[r²SCANh] Bi2O3 in P-421c: calculated energy gap = 2.79 eV [observed: band gap 2.58 eV (β, indirect)]
[DFT-HSE06] ThCu2Cs2S4 in C2/m, #12: calculated energy gap = 2.10 eV
[DFT-r2SCAN] Rh3CsO6 in C2/m, #12: calculated energy gap = 0.00 eV
[DFT-HSE06] InNdO3 in Pnma, #62 (remark: 4f levels left out): calculated energy gap = 4.24 eV [observed: optical gap 4.13 eV (powder, diffuse reflectance)]
[DFT-HSE06] PtSrTe in P2_13, #198: calculated energy gap = 0.43 eV
[r²SCAN+rVV10] Zn6BiIO8F8 in P2/m, #10: calculated energy gap = 1.33 eV
[DFT-r2SCAN] Cd4Hg2Au2Pd3 in I4/mmm, #139: calculated energy gap = 0.00 eV
[DFT-r2SCAN] OsMo5Si12 in C2/m, #12: calculated energy gap = 0.00 eV